{"formula": "BiGd₂O₂", "sg": "I4/mmm", "xc": "r²SCAN, with independent particles", "film's extinction coefficient k at 365 nm": 1.06, "film's refractive index n at 365 nm": 2.77}
{"formula": "GaPSe₂S₂", "sg": "P222", "xc": "r2SCAN", "calculated least direct gap [eV]": 2.18}
{"formula": "Ba2TiO4", "sg": "P21/c", "xc": "DD-r²SCANH with spin-orbit coupling", "calculated band gap [eV]": 7.03}
{"formula": "K2SbO2(PO4)", "sg": "Pnma", "xc": "r2SCAN", "formation energy [eV/atom]": -2.15}
{"formula": "Th₂Tl₃NaTe₆", "sg": "C2/m", "xc": "HSE06", "calculated least direct gap [eV]": 1.98}
{"formula": "CuPS", "sg": "Pnma", "xc": "Boltzmann equation in r²SCAN+rVV10", "remark": "without scattering by electrons", "mean lattice thermal conductivity in r2SCAN with dispersion forces at 300 K [W/(m K)]": 11.07}
{"formula": "InScTe₃", "sg": "R3m", "xc": "optB88-vdW", "formation energy [eV/atom]": -0.78}
{"formula": "titanium(III) oxyfluoride", "sg": "Pmmn", "xc": "rev-vdW-DF2", "volume [Å³/atom]": 11.6}
{"formula": "HfTiO4", "sg": "P2/c", "xc": "r²SCAN+U", "formation energy [eV/atom]": -3.58, "measured": "HfTiO4 (orthorhombic alpha-PbO2 type, disordered, Pbcn): formation enthalpy -2034 kJ/mol (powder, 298 K, oxide-melt solution calorimetry with tabulated oxide enthalpies)"}
{"formula": "Li2In2SiS6", "sg": "Cc", "xc": "r2SCAN", "calculated band gap [eV]": 2.65, "measured": "band gap 3.61 eV (powder)"}
{"formula": "TiIn₂F₆", "sg": "P-3m1", "xc": "HSE06+D3", "magnetic moment [μB/atom]": 0.00}
{"formula": "aluminum monoselenide", "sg": "R3m", "xc": "HSE06+D3", "remark": "relaxed again to a c axis 13% shorter than its try's", "highest vibration at Γ, without the longitudinal shift, in HSE06 [cm⁻¹]": 478, "scattering efficiency of the strongest Raman line between 150 and 450 cm⁻¹ in HSE06 [10⁻⁹ per cm and steradian]": 85.3, "share of the strongest Raman line between 150 and 450 cm⁻¹ in the spectrum's area, in HSE06 [%]": 3, "scattering efficiency of all the Raman lines between 150 and 450 cm⁻¹, longitudinal ones aside, in HSE06 [10⁻⁹ per cm and steradian]": 113.0, "strongest Raman line between 150 and 450 cm⁻¹ in HSE06 [cm⁻¹]": 312}
{"formula": "Y₄S₅", "sg": "I4/m", "xc": "r²SCAN+rVV10", "width of the clear window above the lowest plasmon [eV]": 0.94, "width of the hyperbolic range of photon energy [eV]": 0.00, "chroma C*": 37, "lightness L*": 34, "redness a*": 36, "yellowness b*": -8}
{"formula": "Sr₄As₂O", "sg": "I4/mmm", "xc": "r2SCAN", "magnetic moment [μB/atom]": 0.00}
{"formula": "Sc₂LaO₄", "sg": "Cmcm", "xc": "r2SCAN", "width of the clear window above the lowest plasmon [eV]": 0.38, "width of the hyperbolic range of photon energy [eV]": 0.37, "chroma C*": 23, "lightness L*": 33, "redness a*": 22, "yellowness b*": 1}
{"formula": "InAsSe", "sg": "Pnma", "xc": "strained cells' levels (r²SCAN, without spin-orbit coupling)", "electrons' deformation potential [eV]": 3.2}
{"formula": "SrMo₂O₁₆P₄", "sg": "P2₁/c", "xc": "r2SCAN", "shear modulus [GPa]": 37, "Young's modulus [GPa]": 97}
{"formula": "SnZnAsP", "sg": "I2₁2₁2₁", "xc": "r2SCAN", "electron-phonon coupling λ with 0.05 holes per atom in r2SCAN": 0.189, "logarithmic mean energy of the phonons that couple with 0.05 holes per atom in r2SCAN [meV]": 15.2, "superconducting temperature by anisotropic theory with 0.05 holes per atom in r2SCAN [K]": 0.0, "superconducting temperature with 0.05 holes per atom in r2SCAN [K]": 0.0}
{"formula": "TlSbO₄", "sg": "P2₁/c", "case": "temperature: 300", "xc": "HSE06", "lattice thermal conductivity along c at 300 K by the Boltzmann equation in HSE06 [W/(m K)]": 8.89}
{"formula": "Co₃Zr₃Sb₃H₂", "sg": "P-62m", "xc": "r2SCAN", "volume [Å³/atom]": 14.8}
{"formula": "Ti₄ON(111) surface", "sg": "P2/m", "xc": "r2SCAN", "work function [eV]": 3.98}
{"formula": "Ti₃Sr₄O₁₀", "sg": "I4/mmm", "case": "temperature: 300", "xc": "Boltzmann equation in PBEsol", "mean lattice thermal conductivity at 300 K by the Boltzmann equation in PBEsol [W/(m K)]": 3.37, "lattice thermal conductivity in its worst direction at 300 K by the Boltzmann equation in PBEsol [W/(m K)]": 1.75, "ratio of the best direction's lattice thermal conductivity to the worst's at 300 K by the Boltzmann equation in PBEsol": 2.40, "mean width of the phonons, as a share of their frequency, at 300 K by the Boltzmann equation in PBEsol [%]": 5.66, "share of the lattice thermal conductivity that is tunnelling between modes at 300 K by the Boltzmann equation in PBEsol [%]": 36.83}
{"formula": "ThSe", "sg": "P4/nmm", "case": "(001) surface", "xc": "r2SCAN", "work function [eV]": 2.62}
{"formula": "AlCdSbSe", "sg": "R3m", "xc": "Boltzmann equation in r²SCAN+rVV10", "share of the lattice thermal conductivity that is tunnelling between modes at 300 K by the Boltzmann equation in r2SCAN [%]": 0.64, "ratio of the lattice thermal conductivity in r2SCAN with dispersion forces at 300 K in the best direction to that in the worst": 1.21, "lattice thermal conductivity in r2SCAN with dispersion forces at 300 K in the worst direction [W/(m K)]": 7.72, "mean width of the phonons, as a share of their frequency, in r2SCAN with dispersion forces at 300 K [%]": 1.1, "mean lattice thermal conductivity at 300 K by the Boltzmann equation in r2SCAN [W/(m K)]": 8.82}
{"formula": "AlFe₄Y(311) surface", "sg": "F-43m", "xc": "r2SCAN", "surface energy [J/m2]": 1.68}
{"formula": "Ga₅Zn₃Ba₄", "sg": "P-6m2", "xc": "r2SCAN", "bulk modulus [GPa]": 38}
{"formula": "Lu₄Ba₃O₉", "sg": "R3", "xc": "HSE06", "calculated band gap [eV]": 5.07, "measured": "band gap 5.64 eV (powder, diffuse reflectance)"}
{"formula": "Ca₃SbCl₃", "sg": "Pm-3m", "xc": "HSE06", "highest vibration at Γ, without the longitudinal shift, in HSE06 [cm⁻¹]": 256, "scattering efficiency of the strongest Raman line above 50 cm⁻¹ in HSE06 [10⁻⁹ per cm and steradian]": 0.0, "scattering efficiency of all the Raman lines above 50 cm⁻¹, longitudinal ones aside, in HSE06 [10⁻⁹ per cm and steradian]": 0.0}
{"formula": "MgAl2O4 spinel", "sg": "Fd-3m", "xc": "an optimally tuned hybrid", "calculated band gap [eV]": 9.04}
{"formula": "magnesium orthosilicate", "sg": "Fd-3m", "case": "temperature: 300", "xc": "HSE06", "lattice thermal conductivity in its best direction at 300 K by the Boltzmann equation in HSE06 [W/(m K)]": 30.25, "mean lattice thermal conductivity with one isotope of each element at 300 K by the Boltzmann equation in HSE06 [W/(m K)]": 31.30, "share of the heat-carrying phonons' scattering that is by four-phonon collisions at 300 K by the Boltzmann equation in HSE06 [%]": 3.6, "free path beyond which half of the heat is carried at 300 K by the Boltzmann equation in HSE06 [nm]": 56.4, "lattice thermal conductivity along a at 300 K by the Boltzmann equation in HSE06 [W/(m K)]": 30.25, "lattice thermal conductivity along b at 300 K by the Boltzmann equation in HSE06 [W/(m K)]": 30.25, "measured": "Mg2SiO4 (forsterite, Pnma): thermal conductivity 3 W/(m K) (ceramic, approximate typical value)"}
{"formula": "CuAsSe₂", "sg": "Pnma", "xc": "HSE06+D3", "magnetic moment [μB/atom]": 0.00}
{"formula": "Sc3TiN4", "sg": "Cmmm", "xc": "PBEsol", "density [g/cm³]": 4.69, "energy above competing phases [meV/atom]": 2, "states at Fermi level [per eV per atom]": 0.17}